Computed values

Measurements on ZnO (F-43m) find a = 4.47 Å (zinc-blende). Measurements on ZnO (P63mc) find a density of 5.61 g/cm³ (bulk). With PBEsol, we obtain for zinc-blende ZnO a lattice constant a of 4.551 Å, a crystal density of 5.734 g/cm3, a mean nearest-neighbor separation of 1.971 Å, a shortest O–X distance (X in the first shell) of 1.971 Å and a longest O–neighbour distance in the first coordination sphere of 1.971 Å. With r2SCAN, we obtain for gallium bismide (I4/m, No. 87) a lattice constant a of 11.36 Å, a lattice constant c of 3.239 Å, a crystal density of 8.857 g/cm3, a mean nearest-neighbor separation of 2.905 Å, a shortest Bi–X distance (X in the first shell) of 3.002 Å and a longest Bi–neighbour distance in the first coordination sphere of 3.904 Å. Calculations on LaLuAl2O6 (P-3m1, No. 164) (under 20 GPa pressure) with HSE06 yield a lattice constant a of 3.411 Å, a lattice constant c of 11.19 Å, a crystal density of 6.834 g/cm3, a mean nearest-neighbor separation of 1.886 Å, a shortest La–X distance (X in the first shell) of 2.287 Å and a longest La–neighbour distance in the first coordination sphere of 2.287 Å. Calculations on In3BP4 (Imm2, No. 44) ((001)-plane biaxial strain: -1.2%) with r2SCAN yield a lattice constant a of 3.779 Å, a lattice parameter b of 11.81 Å, a lattice constant c of 8.109 Å, a crystal density of 4.398 g/cm3, a mean nearest-neighbor separation of 2.290 Å and a shortest P–X distance (X in the first shell) of 1.788 Å. Calculations on Zr4NiPd3Bi4 (Fmm2, No. 42) with r2SCAN+rVV10 yield a lattice constant a of 6.538 Å, a lattice parameter b of 8.460 Å, a lattice constant c of 20.57 Å, a crystal density of 9.218 g/cm3 and a mean nearest-neighbor separation of 2.710 Å. With r2SCAN, we obtain for OsRuFe2P4 (Pm, No. 6) a lattice constant a of 5.350 Å, a lattice parameter b of 3.095 Å, a lattice constant c of 5.977 Å, a crystal density of 8.840 g/cm3, a mean nearest-neighbor separation of 2.228 Å and a cell angle beta (conventional cell) of 90.25 degrees. With r2SCAN, we obtain for AuCoO2 (R-3m) a lattice constant a of 2.887 Å, a crystal density of 10.88 g/cm3 and a mean nearest-neighbor separation of 1.962 Å. With r2SCAN, we obtain for Ba2Zn2GeSn (P-6m2) (-1.5% uniaxial strain along [0001]) a lattice constant a of 4.577 Å, a lattice constant c of 9.758 Å, a crystal density of 5.598 g/cm3, a mean nearest-neighbor separation of 2.941 Å, a shortest Zn–X distance (X in the first shell) of 2.642 Å and a longest Zn–neighbour distance in the first coordination sphere of 2.642 Å. With r2SCAN, we obtain for Ag2HgSiS2Se2 (Fmm2, No. 42) a lattice constant a of 8.010 Å, a lattice parameter b of 8.199 Å, a lattice constant c of 11.76 Å, a crystal density of 5.733 g/cm3 and a mean nearest-neighbor separation of 2.335 Å. With r2SCAN+D3(BJ), we obtain for C16H10ZnN4S4 (C2) (-1% biaxial strain in the (010) plane) a lattice constant a of 22.32 Å, a lattice parameter b of 5.038 Å, a lattice constant c of 7.851 Å, a crystal density of 1.805 g/cm3, a mean nearest-neighbor separation of 1.254 Å and a shortest H–X distance (X in the first shell) of 1.081 Å. Calculations on InAlCl6 (C2, No. 5) (uniaxial strain ε = +0.5% along [100]) with HSE06+D3 yield a lattice constant a of 6.256 Å, a lattice parameter b of 10.76 Å, a lattice constant c of 6.393 Å, a crystal density of 2.892 g/cm3, a mean nearest-neighbor separation of 2.354 Å and a shortest Al–X distance (X in the first shell) of 2.330 Å. With r2SCAN+rVV10, we obtain for Hf2TaS2Se4 (P3m1, No. 156) (uniaxial strain ε = -1.6% along [0001]) a lattice constant a of 3.628 Å, a lattice constant c of 18.05 Å, a crystal density of 7.410 g/cm3, a mean nearest-neighbor separation of 2.585 Å, a shortest S–X distance (X in the first shell) of 2.509 Å and a longest S–neighbour distance in the first coordination sphere of 2.524 Å. With PBEsol, we obtain for FeCo4Ni8 (C2/m, No. 12) (under 8 GPa pressure) a lattice constant a of 7.707 Å, a lattice parameter b of 3.418 Å, a lattice constant c of 10.02 Å, a crystal density of 9.606 g/cm3 and a mean nearest-neighbor separation of 2.412 Å. With r2SCAN, we obtain for Zr4Pt7Ge6 (Im-3m, No. 229) (under 10 GPa pressure) a lattice constant a of 8.180 Å, a crystal density of 13.15 g/cm3, a mean nearest-neighbor separation of 2.631 Å, a shortest Zr–X distance (X in the first shell) of 2.892 Å, a longest Zr–neighbour distance in the first coordination sphere of 2.934 Å and a relative volume variation of -4.850 %. Measurements on unstrained Lu2S3 (rhombohedral, R-3c) find a density of 6.26 g/cm³ (298 K). With r2SCAN, we obtain for lutetium sesquisulfide (Pnma, No. 62) (uniaxial strain ε = +2% along [001]) a lattice constant a of 10.33 Å, a lattice parameter b of 3.758 Å, a lattice constant c of 10.59 Å, a crystal density of 7.211 g/cm3, a mean nearest-neighbor separation of 2.713 Å and a shortest S–X distance (X in the first shell) of 2.687 Å. Calculations on C4H9NO4Se (Pc, No. 7) (under 3 GPa pressure) with HSE06+D3 yield a lattice constant a of 6.583 Å, a lattice parameter b of 4.725 Å, a lattice constant c of 11.76 Å, a crystal density of 2.168 g/cm3, a mean nearest-neighbor separation of 1.151 Å and a shortest O–X distance (X in the first shell) of 1.038 Å. Calculations on Fe5Co2Ni (Cmm2, No. 35) (uniaxial strain ε = -1% along [100]) with PBEsol yield a lattice constant a of 2.782 Å, a lattice parameter b of 3.944 Å, a lattice constant c of 15.82 Å, a crystal density of 8.723 g/cm3, a mean nearest-neighbor separation of 2.409 Å and a shortest Fe–X distance (X in the first shell) of 2.405 Å. With r2SCAN, we obtain for TiSn3S6Se2 (C2, No. 5) ((100)-plane biaxial strain: +0.8%) a lattice constant a of 12.59 Å, a lattice parameter b of 7.453 Å, a lattice constant c of 7.450 Å, a crystal density of 4.356 g/cm3, a mean nearest-neighbor separation of 2.521 Å and a shortest S–X distance (X in the first shell) of 2.395 Å. Calculations on YCu3P2 (P-3m1, No. 164) with r2SCAN yield a lattice constant a of 3.953 Å, a lattice constant c of 6.598 Å, a crystal density of 6.350 g/cm3 and a mean nearest-neighbor separation of 2.456 Å. Calculations on SbTeSe3 (P2_1/m, No. 11) (under 1.5 GPa pressure) with r2SCAN (remark: doubtful: the cell's symmetry or starting geometry may have kept it from a lower structure) yield a lattice constant a of 6.278 Å, a lattice parameter b of 4.236 Å, a lattice constant c of 11.01 Å, a crystal density of 5.566 g/cm3, a mean nearest-neighbor separation of 2.632 Å and a shortest Se–X distance (X in the first shell) of 2.445 Å. With r2SCAN+rVV10, we obtain for SnPb7Se4Te4 (Pm, No. 6) a lattice constant a of 8.921 Å, a lattice parameter b of 4.456 Å, a lattice constant c of 13.37 Å, a crystal density of 7.923 g/cm3, a mean nearest-neighbor separation of 3.073 Å and a cell angle beta (conventional cell) of 109.1 degrees. With PBE+U, we obtain for MnZr3O4F6 (Fm-3m, No. 225) a lattice constant a of 10.86 Å. As measured, CrNiSi (Pnma) has a = 5.667, b = 3.613, c = 6.887 Å (powder, Guinier X-ray diffraction, on the paper's own axes). Calculations on CrNiSi (Pnma, No. 62) (↑↑↓↓ spin order) with PBEsol yield a lattice constant a of 5.668 Å, a lattice parameter b of 3.543 Å, a lattice constant c of 6.827 Å, a crystal density of 6.724 g/cm3 and a mean nearest-neighbor separation of 2.294 Å. With PBEsol, we obtain for FeCo2Ni2 (R3m, No. 160) ((0001)-plane biaxial strain: +0.75%) a lattice constant a of 2.468 Å, a lattice constant c of 30.27 Å, a crystal density of 9.079 g/cm3, a mean nearest-neighbor separation of 2.460 Å, a shortest Fe–X distance (X in the first shell) of 2.468 Å and a longest Fe–neighbour distance in the first coordination sphere of 2.499 Å. Calculations on HfTiCoIn (P4mm, No. 99) (uniaxial strain ε = +2% along [110]) with PBEsol yield a lattice constant a of 3.008 Å, a lattice constant c of 7.429 Å, a crystal density of 9.886 g/cm3, a mean nearest-neighbor separation of 2.670 Å, a shortest Co–X distance (X in the first shell) of 2.476 Å and a longest Co–neighbour distance in the first coordination sphere of 3.008 Å. With HSE06, we obtain for Ga4BPAs4 (Imm2, No. 44) ((100)-plane biaxial strain: +1%) a lattice constant a of 3.802 Å, a lattice parameter b of 3.875 Å, a lattice constant c of 27.98 Å, a crystal density of 4.998 g/cm3, a mean nearest-neighbor separation of 2.351 Å and a shortest Ga–X distance (X in the first shell) of 2.383 Å. When unstrained P (cubic P4, I-43m) is measured, the density is 1820 kg/m³ (298 K). Calculations on A7 elemental phosphorus (uniaxial strain ε = +0.5% along [1-100]) with r2SCAN+D3(BJ) yield a lattice constant a of 3.450 Å, a lattice constant c of 9.039 Å, a crystal density of 3.324 g/cm3, a mean nearest-neighbor separation of 2.284 Å, a shortest P–X distance (X in the first shell) of 2.284 Å and a longest P–neighbour distance in the first coordination sphere of 2.298 Å. When unstrained TaSe2 (6R, R3m) is measured, a = 3.456 Å. When unstrained TaSe2 (α) is measured, the density is 8.6 g/cm³. With r2SCAN+D3(BJ), we obtain for 6R-tantalum(IV) selenide (uniaxial strain ε = +1% along [11-20]) a lattice constant a of 3.468 Å, a lattice constant c of 37.81 Å, a crystal density of 8.521 g/cm3, a mean nearest-neighbor separation of 2.587 Å, a shortest Ta–X distance (X in the first shell) of 2.585 Å and a longest Ta–neighbour distance in the first coordination sphere of 2.601 Å. Calculations on BaSrRhH5 (Imm2, No. 44) (uniaxial strain ε = +2.4% along [100]) with HSE06 yield a lattice constant a of 5.506 Å, a lattice parameter b of 5.547 Å, a lattice constant c of 7.932 Å, a crystal density of 4.564 g/cm3, a mean nearest-neighbor separation of 1.966 Å and a shortest Rh–X distance (X in the first shell) of 1.679 Å. Calculations on Ru4RhNi (P3m1, No. 156) with r2SCAN yield a lattice constant a of 2.683 Å, a lattice constant c of 12.63 Å, a crystal density of 11.94 g/cm3 and a mean nearest-neighbor separation of 2.586 Å. Calculations on NbMo (Cmmm) with r2SCAN yield a lattice constant a of 3.218 Å, a lattice parameter b of 4.604 Å, a lattice constant c of 4.500 Å, a crystal density of 9.408 g/cm3 and a mean nearest-neighbor separation of 2.766 Å. With r2SCAN, we obtain for MgSnSSe (P2/m, No. 10) (under 9 GPa pressure) a lattice constant a of 6.681 Å, a lattice parameter b of 3.863 Å, a lattice constant c of 6.672 Å, a crystal density of 5.193 g/cm3, a mean nearest-neighbor separation of 2.704 Å and an avg. NN distance at the Sn site (6 neighbors) of 2.729 Å.